{"formula": "La1 O3 Sc1", "sg": "No. 167", "case": "keeping the LaAlO3 lattice", "xc": "HSE", "calculated band gap Eg [eV]": 6.22, "experimental value": "unstrained La1 O3 Sc1 (Pnma): band gap 6.0 eV (onset of optical conductivity)"}